With r2SCAN+rVV10, we obtain for HfAl7 (P4/mmm) a volume of 16.4 Å³ per atom.
Calculations on monoclinic HfNa₂Se₃ (C2/m) with r2SCAN+rVV10 yield a volume of 23.3 Å³ per atom.
Calculations on orthorhombic Bi₂ZnBa₂ (Ibam) with PBEsol yield a volume of 36.4 Å³ per atom. When it is measured, the volume is 36.96 Å³/atom (200 K, diffraction).
With r2SCAN, we obtain for tetragonal AuRb (P4̄m2) a volume of 36.5 Å³ per atom. As measured, AuRb (Pm-3m) has a volume of 34.64 Å³/atom (diffraction).
With vdW-DF3-opt2, we obtain for orthorhombic HgNH₂Br (Pmma) a volume of 16.5 Å³ per atom.
With r2SCAN, we obtain for cubic ZnMgSi (F4̄3m) a volume of 17.6 Å³ per atom.
Calculations on hexagonal Be₅Nb (P6/mmm) with PBE yield a volume of 9.5 Å³ per atom.
Calculations on triclinic Na₃CN₅ (P1̄) with r2SCAN+rVV10 yield a volume of 14.0 Å³ per atom.
With PBEsol, we obtain for trigonal Ti₃BaSe₆ (P3̄1m) a volume of 25.9 Å³ per atom.
With r2SCAN+rVV10, we obtain for rhombohedral TaCaN₂ (R3̄m) a volume of 11.9 Å³ per atom.
With r2SCAN+rVV10, we obtain for rhombohedral CdRb₄Sb₂ (R3̄m) a volume of 48.7 Å³ per atom.
With PBEsol, we obtain for monoclinic GeB₅O₇F₃ (Cc) a volume of 10.6 Å³ per atom.
Calculations on hexagonal Cd₅PtY₃ (P6̄) with PBEsol yield a volume of 22.6 Å³ per atom.
Calculations on triclinic VTaCaO₆ (P1) with r2SCAN+rVV10 yield a volume of 12.8 Å³ per atom.
With HSE06, we obtain for hexagonal AcN (P6₃mc) a volume of 24.7 Å³ per atom.
Calculations on orthorhombic SiP with r2SCAN+rVV10 yield a volume of 20.8 Å³ per atom. When it is measured, the volume is 20.64 Å³/atom (293 K, diffraction).
Calculations on monoclinic NbBiO₄ (P2/c) with HSE06 yield a volume of 13.2 Å³ per atom. Experimentally, NbBiO4 (P-1) has a volume of 13.55 Å³/atom (diffraction).
Calculations on tetragonal CuAcSb₂ (I4/mmm) with r2SCAN+rVV10 yield a volume of 26.5 Å³ per atom.
With r2SCAN, we obtain for scheelite-type RbIO₄ a volume of 19.0 Å³ per atom. Experiment gives RbIO4 (I41/a) a volume of 19.04 Å³/atom (diffraction).
Calculations on zavaritskite (BiOF) with vdW-DF-cx yield a volume of 14.4 Å³ per atom. Experiment gives it a volume of 14.66 Å³/atom (diffraction).
Calculations on monoclinic NbPdSbO₅ (Pm) with r2SCAN+rVV10 yield a volume of 14.6 Å³ per atom.
Calculations on Pt3Al5Si (P4/nmm) with r2SCAN yield a volume of 16.9 Å³ per atom.
With r2SCAN, we obtain for Rb2PbF6 (P-3m1) a volume of 17.5 Å³ per atom.
With r2SCAN, we obtain for monoclinic BiNaP₂Se₆ (P2₁) a volume of 26.2 Å³ per atom.